Calculated properties

## ZnTl2Se4 (space group I-4)
PBEsol results
elastic stiffness constant C33: 43.48 GPa
elastic stiffness constant C44: 20.62 GPa
ν_VRH: 0.275
longitudinal acoustic velocity (polycrystalline average): 2.752 km/s
aggregate shear-wave velocity VS: 1.532 km/s
ΘD (elastic): 168.9 K

## Hf3SnO8 (space group P2)
PBEsol results
atomic volume: 12.1 A^3/atom

## Lu3ScIn4 (space group #139)
PBEsol results
ΔEf: -0.45 eV atom⁻¹

## SnGe3S8 (space group C2/m), on the lattice of SnPt3S8
r2SCAN+D3(BJ) results
remark: without LO-TO splitting
highest optical phonon frequency at Γ: 383 cm⁻¹

## Au2AgNiIn2 (space group P-4m2)
PET-OMat-S (machine-learned potential) results
atomic volume: 21.2 A^3/atom

## SrScPd2Al (space group #119)
r2SCAN results
ΔEf: -0.74 eV atom⁻¹

## stannite Cu2HgGeS4, -1.5% uniaxial strain parallel to [110]
PBE0 results
atomic volume: 20.0 A^3/atom
experiment: unstrained Cu2HgGeS4 (I-42m): volume = 19.84 Å³/atom (diffraction)

## rutile-type ZrO2 (space group P42/mnm), +3% biaxial strain in the (001) plane, other dimensions held
HSE06 results
calculated band gap: 4.97 eV
experiment: unstrained ZrO2 (phase not stated): band gap = 5.8 eV

## zinc-blende ZnSe (space group #216), -1.5% uniaxial strain parallel to [111]
r2SCAN results
total energy per atom referenced to zero strain: 1.734 meV per atom
axial stress under uniaxial loading (tensile positive): -1.569 GPa

## BaCaLa2Rh (space group #123)
PET-OMAD-S (machine-learned potential) results
elastic stiffness constant C44: 8.72 GPa
ν_VRH: 0.314
longitudinal acoustic velocity (polycrystalline average): 3.077 km/s
aggregate shear-wave velocity VS: 1.603 km/s
ΘD (elastic): 161.5 K

## Sr5CaAg4Li2 (space group #12)
HSE06 results
ΔEf: -0.14 eV atom⁻¹

## NbZn2 (space group P6/mmm)
r2SCAN results
density of states within about 0.2 eV of the Fermi energy: 0.321 states/eV per atom
average Fermi velocity: 4.281 10⁵ m/s
direction-averaged ωp: 3.372 eV
basal-plane Drude plasma energy ħω_p: 2.017 eV
Drude plasma energy ħω_p along the c axis: 5.096 eV
product of resistivity and electron mean free path, averaged over directions: 21.11 10⁻¹⁶ Ω m²

## Na2Ga2TeSe3 (space group C2)
r2SCAN+D3(BJ) results
average electron effective mass: 0.24 m_e

## Mo2Ir (space group #139)
PBEsol results
phonon-induced electrical resistivity parallel to the basal plane at 300 K: 9.551 μΩ·cm
c-axis electron-phonon resistivity at 300 K: 15.64 μΩ·cm
λ: 0.399
conduction-electron mean free path at 300 K: 9.047 nm

## CuAl2Se3I (space group Cm)
r2SCAN results
atomic volume: 25.4 A^3/atom

## Ca6ZrSe8 (space group #225), 2 GPa
LDA results
atomic volume: 24.6 A^3/atom